Hf2CSe2 (I4/mmm) by r2SCAN+D3(BJ) -> volume 22.2 Å³ per atom
CuBa2O2Cl (#166) by PET-OMat-S (machine-learned potential) -> volume 25.9 Å³ per atom [lab value: volume 24.99 Å³/atom (diffraction)]
ordered Ti0.5Hf0.5Si0.5Ge0.5 (#47) by PBEsol -> volume 16.4 Å³ per atom
zinc-blende InP (F-43m), -1.5% uniaxial strain along [110] by GFN1-xTB (tight binding) -> volume 26.5 Å³ per atom [lab value: unstrained InP (F-43m): volume 25.03 Å³/atom (diffraction)]
PbCaTe2 (#123), +2.4% (001) biaxial strain by PET-MAD-S 1.6 (machine-learned potential) -> volume 35.2 Å³ per atom
ordered Mg1.5Cd0.5CuTe3 (#6) by SevenNet-l3i5 (machine-learned potential) -> volume 32.0 Å³ per atom
Zn2PbSSe2 (#164) by PET-OMAD-S (machine-learned potential) -> volume 20.4 Å³ per atom
CdMgHF3 (#63), +1% (001) biaxial strain by PET-OMat-S (machine-learned potential) -> volume 13.2 Å³ per atom
RhNiCu (P3m1) by SevenNet-0 (machine-learned potential) -> volume 12.6 Å³ per atom
Fe2YLaO6 (#155) by PBE -> volume 11.4 Å³ per atom
NbTiSr2O6 (#123) by optB88-vdW -> volume 12.8 Å³ per atom
3R-CuScO2, at a pressure of 1.5 GPa by PBEsol -> volume 12.5 Å³ per atom [lab value: CuScO2 (R-3m) at ambient pressure: volume 12.75 Å³/atom (diffraction)]